Computed values

GGA-PBEsol predicts that MnP-type PdGe has a near-Fermi-level density of states (DOS, window half-width ≈ 0.4 eV) of 0.280 states/eV per atom.
r²SCAN gives hP12-WB2 in P63/mmc, #194 a near-Fermi-level density of states (DOS, window half-width ≈ 0.4 eV) of 0.245 states/eV per atom.
GGA-PBEsol predicts that PtNiZn2 in Pmmm, #47 has a near-Fermi-level density of states (DOS, window half-width ≈ 0.4 eV) of 0.311 states/eV per atom.
r²SCAN predicts that rocksalt CrN (remark: not the ground state) has a near-Fermi-level density of states (DOS, window half-width ≈ 0.4 eV) of 0.294 states/eV per atom, a spin polarisation of the electronic states near the Fermi level of 67.65 % and a maximum spin magnetic moment on a single atom of 2.870 μ_B. When it is measured, the ordered moment is 2.4 μB (for Cr, in the orthorhombic phase below the Néel point, by neutron diffraction).
GGA-PBE predicts that Hf2Zr2H7O in Pm, #6 (2:2 superlattice) (remark: doubtful) has a near-Fermi-level density of states (DOS, window half-width ≈ 0.4 eV) of 0.289 states/eV per atom.
r²SCAN predicts that HfTiN in Pmn21, #31 has a near-Fermi-level density of states (DOS, window half-width ≈ 0.4 eV) of 0.451 states/eV per atom.
GGA-PBEsol gives Ti2HfSiS8 in Pmmm, #47 (1:1 superlattice) a near-Fermi-level density of states (DOS, window half-width ≈ 0.4 eV) of 0.193 states/eV per atom.
GGA-PBEsol gives AgAuPdSn in Pmn21 a near-Fermi-level density of states (DOS, window half-width ≈ 0.4 eV) of 0.377 states/eV per atom.
BLYP predicts that Ta2CN in P-6m2, #187 (1:1 superlattice) has a near-Fermi-level density of states (DOS, window half-width ≈ 0.4 eV) of 0.522 states/eV per atom.
DFT-LDA predicts that TaNb2C3 in Cm, #8 has a near-Fermi-level density of states (DOS, window half-width ≈ 0.4 eV) of 0.758 states/eV per atom.
WC predicts that HfZrCoP in P-1 (2 + 2 superlattice) has a near-Fermi-level density of states (DOS, window half-width ≈ 0.4 eV) of 0.794 states/eV per atom.
DFT-LDA gives ZrN in P63/mmc, #194 a near-Fermi-level density of states (DOS, window half-width ≈ 0.4 eV) of 0.274 states/eV per atom.
revPBE predicts that WReP2 in Pmm2, #25 has a near-Fermi-level density of states (DOS, window half-width ≈ 0.4 eV) of 0.459 states/eV per atom.
RPBE predicts that MnCo3 in Pm-3m (remark: doubtful) has a near-Fermi-level density of states (DOS, window half-width ≈ 0.4 eV) of 1.964 states/eV per atom.
GGA-PBE predicts that LaYNi2C4 in Pmm2 (1 + 1 superlattice) has a near-Fermi-level density of states (DOS, window half-width ≈ 0.4 eV) of 0.373 states/eV per atom.
AM05 gives LiTaNCl in P-6m2, #187 (remark: doubtful) a near-Fermi-level density of states (DOS, window half-width ≈ 0.4 eV) of 0.400 states/eV per atom.
GGA-PBEsol gives CuAuAgIn in P4/mmm (2 + 2 superlattice) a near-Fermi-level density of states (DOS, window half-width ≈ 0.4 eV) of 0.268 states/eV per atom.
DFT-LDA predicts that TiRuNiAl in P4mm, #99 has a near-Fermi-level density of states (DOS, window half-width ≈ 0.4 eV) of 0.493 states/eV per atom.
PBE+D3(BJ) predicts that 1T-TiS2 in P-3m1 has a near-Fermi-level density of states (DOS, window half-width ≈ 0.4 eV) of 0.220 states/eV per atom.
vdW-DF-cx predicts that A15 Nb3Au has a near-Fermi-level density of states (DOS, window half-width ≈ 0.4 eV) of 1.195 states/eV per atom.
GGA-PBEsol gives alpha-Co in P63/mmc, #194 (remark: doubtful) a near-Fermi-level density of states (DOS, window half-width ≈ 0.4 eV) of 0.992 states/eV per atom and a spin polarisation of the electronic states near the Fermi level of -44.45 %.
r²SCAN gives AlAg in Pmma (1 + 1 superlattice) a near-Fermi-level density of states (DOS, window half-width ≈ 0.4 eV) of 0.252 states/eV per atom.
rev-vdW-DF2 predicts that IrPt in P-3m1, #164 (4:4 superlattice) has a near-Fermi-level density of states (DOS, window half-width ≈ 0.4 eV) of 1.399 states/eV per atom.
r²SCAN predicts that AlVSe2S2 in Pm, #6 (1:1 superlattice) has a near-Fermi-level density of states (DOS, window half-width ≈ 0.4 eV) of 0.373 states/eV per atom, a spin polarisation of the electronic states near the Fermi level of 44.72 % and a maximum spin magnetic moment on a single atom of 0.799 μ_B.
vdW-DF2 predicts that ordered Hf0.5Zr0.5Co2 in F-43m, #216 (1:1 superlattice) has a near-Fermi-level density of states (DOS, window half-width ≈ 0.4 eV) of 1.439 states/eV per atom.
revPBE gives WMoCo3Ni3 in P-6m2, #187 (1:1 superlattice) a near-Fermi-level density of states (DOS, window half-width ≈ 0.4 eV) of 0.952 states/eV per atom.
DFT-LDA gives TaWCN in P3m1 (4 + 4 superlattice) a near-Fermi-level density of states (DOS, window half-width ≈ 0.4 eV) of 0.436 states/eV per atom.
TPSS gives Mo4NiPtAg2 in Pmm2, #25 (1:1 superlattice) a near-Fermi-level density of states (DOS, window half-width ≈ 0.4 eV) of 0.743 states/eV per atom.
GGA-PBE predicts that TaSnS2 in P63/mmc has a near-Fermi-level density of states (DOS, window half-width ≈ 0.4 eV) of 0.287 states/eV per atom.
GGA-PBEsol predicts that A15 Zr3Hg has a near-Fermi-level density of states (DOS, window half-width ≈ 0.4 eV) of 0.789 states/eV per atom.
r²SCAN predicts that WNbMo2 in Fm-3m, #225 has a near-Fermi-level density of states (DOS, window half-width ≈ 0.4 eV) of 0.465 states/eV per atom.
GGA-PBEsol predicts that ordered Hf0.5Zr0.5N in P-6m2, #187 has a near-Fermi-level density of states (DOS, window half-width ≈ 0.4 eV) of 0.257 states/eV per atom.